With r²SCAN, we obtain for TiSiC2 [P-4m2, no. 115] (remark: doubtful: two programs disagree under PBEsol) a c-axis lattice thermal conductivity at 300 K of 68.63 W/m·K. With HSE, we obtain for intermetallic HfMoV4 [F-43m, no. 216] a cell volume per atom of 15 Å3/atom. Calculations on β-lutetium pyrosilicate with r²SCAN yield a minimum optical phonon frequency ω_min at the Γ point (imaginary modes negative) of 90.82 cm⁻¹, an ε_∞ (isotropic average) of 3.102 and a mean long-wavelength refractive index of 1.761. Measurements on Lu2Si2O7 (C2/m) find a refractive index of 1.74 (Ce-doped). With GGA-PBEsol, we obtain for beta-germanium nitride [P6_3/m, no. 176] (+2.4% shear strain between [1-100] and [11-20]) a minimum optical phonon frequency ω_min at the Γ point (imaginary modes negative) of 104.8 cm⁻¹, an ε_∞ (isotropic average) of 5.191 and a mean long-wavelength refractive index of 2.278. Measurements on unstrained Ge3N4 (Fd-3m) find a refractive index of 2.4 (Brillouin scattering combined with laser ultrasonics). Calculations on the lead cadmium selenide Pb6CdSe7 [I4/mmm, no. 139] with LC-ωPBE yield a calculated bandgap energy of 4.8 eV. With AK13, we obtain for Ba2AlBiO6 [Fm-3m] an effective mass of electrons of 0.18 m_0. With r²SCAN, we obtain for PbZn3TeSSe2 [Cm] a cell volume per atom of 26 Å3/atom. With r2SCAN+D3(BJ), we obtain for 1T-ZrTe2 [P-3m1] (+1.5% uniaxial strain along [1-100]) a cell length a of 4.027 Å, a lattice parameter c of 6.684 Å, a ρ of 6.182 g/cc, a nearest-neighbor distance averaged over all atoms of 2.903 Å, a shortest Zr nearest-neighbour distance of 2.903 Å and a d_max from Zr to its first coordination shell of 2.914 Å. Experimentally, unstrained ZrTe2 (P-3m1) has a density of 6.38 g/cm³. Experimentally, unstrained ZrTe2 (octahedral coordination, P-3m1) has a = 3.95, c = 6.63 Å. Calculations on intermetallic Mg4AlSn [P4/mmm, no. 123] with LDA yield a cell volume per atom of 24 Å3/atom. Calculations on K2ThCu2S4 [C2/m] (+1.5% biaxial strain in the (100) plane) with HSE yield a calculated E_g^dir of 2.091 eV. Experiment gives unstrained K2ThCu2S4 (C2/m) a band gap of 2.17 eV (optical measurement). With HSE, we obtain for ordered Cu2Sn0.5Si0.5S3 [Cm, no. 8] a minimum optical phonon frequency ω_min at the Γ point (imaginary modes negative) of 59.68 cm⁻¹. Calculations on PbTe (lead telluride) [P6_3/mmc, no. 194] (-0.8% uniaxial strain along [11-20]) with r²SCAN yield a minimum optical phonon frequency ω_min at the Γ point (imaginary modes negative) of -30.00 cm⁻¹. Calculations on the chromium titanium tungsten nitride CrTiWN3 [P3m1, no. 156] with r²SCAN yield a cell length a of 2.817 Å, a lattice parameter c of 8.140 Å, a ρ of 9.666 g/cc and a nearest-neighbor distance averaged over all atoms of 2.088 Å. With PET-OMat-S (machine-learned potential), we obtain for intermetallic Rh4TiAl5 [P4/mmm, no. 123] a bulk modulus B of 160 GPa. With PET-OMat-S (machine-learned potential), we obtain for the scandium aluminum germanide ScAlGe [I4/mmm, no. 139] an elastic modulus C44 of 36.41 GPa, a polycrystalline Poisson's ratio ν (Hill average) of 0.269, a v_L (polycrystal) of 5.767 km s⁻¹, a transverse sound velocity v_t of the polycrystalline aggregate of 3.243 km s⁻¹ and a Debye temperature derived from elastic moduli of 408.1 K. With r2SCAN+D3(BJ), we obtain for the magnesium zinc gallium oxide MgZn2Ga2O6 [R3m, no. 160] an ε_∞ (isotropic average) of 3.784, a mean long-wavelength refractive index of 1.945 and a birefringence Δn (n_e − n_o) of -0.020. With LDA (VWN), we obtain for TaFePtPd [I-4m2] a net spin moment of 0.5 μB/atom. Calculations on the niobium gallium antimonide Nb2GaSb3 [P-4m2, no. 115] with GGA-PBEsol yield a cell volume per atom of 20 Å3/atom. Calculations on LuBi2O4Cl [P4/mmm, no. 123] (on the lattice of SmBi2O4Cl) with HSE yield a calculated E_g^dir of 2.789 eV. Calculations on rhombohedral graphite (C) [R-3m] (+1% uniaxial strain along [11-20]) with rVV10 yield a cell volume per atom of 9 Å3/atom. Experimentally, unstrained C (R-3m) has a volume of 8.74 Å³/atom (diffraction). With v2-sregTM, we obtain for the iridium platinum silicide IrPtSi2 [Pmn2_1, no. 31] a near-Fermi-level density of states (DOS, window half-width ≈ 0.2 eV) of 0.130 states/eV per atom. Calculations on ordered KCuSe0.25S0.75 [Imm2, no. 44] (+2.4% biaxial strain in the (010) plane) with DD-RSH-CAM yield a calculated bandgap energy of 2.1 eV. With rVV10, we obtain for intermetallic Mg4ZnSn [P4/mmm, no. 123] a cell volume per atom of 25 Å3/atom. Calculations on ordered Ba0.5Sr0.25Ca0.25 [Cmmm, no. 65] with HSE yield a calculated bandgap energy of 0.0 eV. With GGA-PBEsol, we obtain for the lutetium scandium vanadium oxide LuScV2O8 [I-4, no. 82] a ΔE_f of -3.0 eV per atom. With r²SCAN, we obtain for ordered Ge0.75Si0.25 [Pmma, no. 51] a minimum optical phonon frequency ω_min at the Γ point (imaginary modes negative) of 75.83 cm⁻¹. With HSE, we obtain for Al2In2N2PAs [Pmm2] a calculated bandgap energy of 0.0 eV. With BEEF-vdW, we obtain for Cs2OsO2Cl4 [C2/m, no. 12] (remark: doubtful) a hole effective mass (harmonic mean over directions) of 5.697 m_0. With GGA-PBEsol, we obtain for AuPd2Sn [P3m1] a ΔE_f of 0.0 eV per atom. With GGA-PBEsol, we obtain for intermetallic DyAg3Ga2 [P6/mmm, no. 191] (on the lattice of DyCu3Ga2) a net spin moment of 0.8 μB/atom. Calculations on BaTiO3 (BTO) [P2_1/m, no. 11] with r²SCAN (remark: doubtful: two programs disagree under PBEsol) yield a cell length a of 6.168 Å. With GGA-PBEsol, we obtain for rock-salt barium oxide [Fm-3m, no. 225] (at 2 GPa) a cell volume per atom of 20 Å3/atom.